Formula; Space group; Case; Method; Cell volume per atom [Å³/atom]; expt.
alpha-WB; I41/amd; +1% biaxial strain in the (110) plane; r²SCAN; 10.5; unstrained WB (I41/amd): volume = 10.27 Å³/atom (diffraction)